Calculated properties

formula & symmetry & measured & method & vibrationally corrected PBEsol equilibrium volume at room temperature [Å³/atom] \\
\hline
intermetallic Zr$_7$Sn & P-6m2 & - & PBEsol, at 300 K with vibrations & 22.18 \\
Mo$_2$Ti$_3$Si$_3$C & P6$_3$/mcm & - & PBEsol, at 300 K with vibrations & 13.42 \\
PdRh$_4$Mg$_2$B$_2$As & P4/mbm & - & PBEsol, at 300 K with vibrations & 12.99 \\
Ac4Ir3 & I-43d & - & PBEsol, at 300 K with vibrations & 27.71 \\
Sc2Rh5GaB2 & P4/mbm & volume = 13.06 Å³/atom (diffraction) & PBEsol, at 300 K with vibrations & 13.03 \\
Sc$_3$SnB (scandium tin boride) & Pm-3m & volume = 19.10 Å³/atom (diffraction) & PBEsol, at 300 K with vibrations & 19.70 \\
ThFe$_2$B$_6$ (thorium iron boride) & Immm & - & PBEsol, at 300 K with vibrations & 9.07 \\
Tl$_2$ThSnTe$_4$ (thallium thorium tin telluride) & C2/m & - & PBEsol, at 300 K with vibrations & 35.31 \\
intermetallic SmCd$_2$ & P6/mmm & SmCd2 (P-3m1): volume = 24.75 Å³/atom (diffraction) & PBEsol, at 300 K with vibrations & 24.18 \\
HfNb$_4$SnC$_4$ (hafnium niobium tin carbide) & R-3m & - & PBEsol, at 300 K with vibrations & 13.22 \\
YRuSi (yttrium ruthenium silicide) & Pnma & - & PBEsol, at 300 K with vibrations & 17.60 \\
intermetallic Ho$_3$In & Pm-3m & - & PBEsol, at 300 K with vibrations & 26.75 \\
Zr5Pb3P & P63/mcm & - & PBEsol, at 300 K with vibrations & 21.46 \\
Ba7Sr & Cmmm & - & PBEsol, at 300 K with vibrations & 58.20 \\
Zr6N & R-3 & - & PBEsol, at 300 K with vibrations & 19.99 \\
intermetallic MgZn$_{12}$ & I4/mmm & - & PBEsol, at 300 K with vibrations & 15.23 \\
rhombohedral dysprosium thorium nitride (DyThN2) & R-3m & - & PBEsol, at 300 K with vibrations & 15.74 \\
LiCdBi & F-43m & - & PBEsol, at 300 K with vibrations & 26.65 \\
skutterudite Ru$_4$LaSb$_{12}$ & - & - & PBEsol, at 300 K with vibrations & 23.61 \\
Zr2TaCN2 & R3m & - & PBEsol, at 300 K with vibrations & 11.80 \\
BeB2C2 & Pbcm & - & PBEsol, at 300 K with vibrations & 7.82 \\
Th$_2$PtGe$_2$ (thorium platinum germanide) & P6$_3$mc & - & PBEsol, at 300 K with vibrations & 23.84 \\
Nb$_6$Zr$_3$Ge$_2$C$_7$ & R-3m & - & PBEsol, at 300 K with vibrations & 13.02 \\
LaOsPO & P4/nmm & - & PBEsol, at 300 K with vibrations & 17.11 \\